Task: estimate the r2SCAN0 result for TeZn.
Answer: heat of formation -0.70 eV per atom
Experiment gives it a formation enthalpy of -119 kJ/mol (at 298 K).